* SrGe(BO3)2 (No. 148): r2SCAN ε_∞ 3.05, lowest zone-center optical phonon frequency 130 1/cm, highest optical phonon frequency for q → 0 including the nonanalytic term 1406 1/cm
* Sr4CrV3O12 (No. 65): HSE06, on the structure from r2SCAN+U ε_∞ 6.16
* InGa2N3 (No. 9): r2SCANh ε_∞ 5.81, lowest zone-center optical phonon frequency 88 1/cm, highest optical phonon frequency for q → 0 including the nonanalytic term 717 1/cm; vs lab value: InGa2N3 (alloy, P63mc): electronic permittivity = 5.48 (film, NIR-UV spectroscopic ellipsometry)
* Sr2Br3F13 (No. 2): PBE0 ε_∞ 2.09, lowest zone-center optical phonon frequency 22 1/cm, highest optical phonon frequency for q → 0 including the nonanalytic term 628 1/cm